Compound & System & Method & Lowest optical phonon at the zone centre (negative if imaginary) [cm⁻¹] & Resistivity from phonons at 300 K (in the basal plane) [μΩ cm] & Resistivity from phonons at 300 K (along c) [μΩ cm] & Electron-phonon coupling constant λ & Electrons' mean free path at 300 K [nm] & experiment \\
\hline
omega-phase titanium & -1.5% biaxial strain in the (0001) plane, other dimensions held & DFT (PBEsol) & 133.3 & 41.69 & 42.67 & 0.484 & 3.290 & unstrained Ti (P63/mmc): resistivity = 45.35 μΩ cm (single crystal, in the basal plane, 273 K); unstrained Ti (hcp, P63/mmc): electron–phonon coupling constant = 0.38; unstrained Ti (hexagonal, P63/mmc): resistivity = 48 μΩ cm (single crystal, along c, 298 K) \\